Computed values

| compound | space group | system | theory | atomic volume [Å³/atom] | measured |
|---|---|---|---|---|---|
| half-Heusler BiLuNi | F-43m | - | WC | 21.0 | - |
| cubic BAs | F-43m | at 6 GPa | PBE | 13.4 | BAs (F-43m) at ambient pressure: volume 13.63 Å³/atom (diffraction) |